Computed values

Calculations on the (010) surface of HfTiSi2 (P21/m) (5.5 Å film) with DFT-PBE yield a mean density of states in a window of roughly ±0.2 eV centred on E<sub>F</sub> of 0.482 states/eV per atom.

With r2SCAN+rVV10, we obtain for a neutral aluminum monovacancy (V<sub>Al</sub>) (site 2 of 3) in orthorhombic MgAl<sub>2</sub> (Cmmm) (supercell size: 36 atoms, chemical potential limit: Mg-rich) (remark: doubtful: it includes the strain energy of another functional's geometry) an energy of formation of 0.79 eV.

With DFT (LDA), we obtain for a fcc In(001) slab (9.5 Å thick layer) (remark: doubtful) a mean density of states in a window of roughly ±0.2 eV centred on E<sub>F</sub> of 0.555 states/eV per atom.

Calculations on rhombohedral ZnCdGeSiO<sub>6</sub> (R3) with DFT-r2SCAN (remark: doubtful) yield a hole effective mass m<sub>h</sub>* harmonically averaged over directions of 2.295 m_0.

With MACE-MPA-0 (machine-learned potential), we obtain for orthorhombic Ga<sub>3</sub>AsSb<sub>2</sub> (Cmc2<sub>1</sub>) an atomic volume of 27.7 Å³ per atom.

With DFT-PBE, we obtain for a cubic Ni<sub>2</sub>MnIn(110) slab (Fm-3m) (8.6 Å thick layer) a surface energy of 1.32 J m-2.

With PET-MAD-S 1.6 (machine-learned potential), we obtain for an orthorhombic HfTi<sub>3</sub>(100) slab (Imm2) (4.5 Å thick layer) a surface energy of 2.02 J m-2.

Calculations on rhombohedral GaInO<sub>3</sub> (R-3) with DFT-PBE yield an atomic volume of 11.8 Å³ per atom. Experimentally, GaInO3 (P63/mmc) has a volume of 11.42 Å³/atom (diffraction).